At the derived from a Pourbaix diagram (r2SCAN+rVV10, with tabulated energies of ions and oxides) level, manganotapiolite (MnTa₂O₆) shows a maximum Pourbaix decomposition energy per Mn atom at pH 0 from 1.23 to 1.8 V of 2.29 eV.
At the derived from a Pourbaix diagram (r2SCAN+U, with tabulated energies of ions and oxides) level, tetragonal MnSn₂O₆ [P4₂/mnm, No. 136] shows a maximum Pourbaix decomposition energy per Mn atom at pH 0 from 1.23 to 1.8 V of 1.00 eV.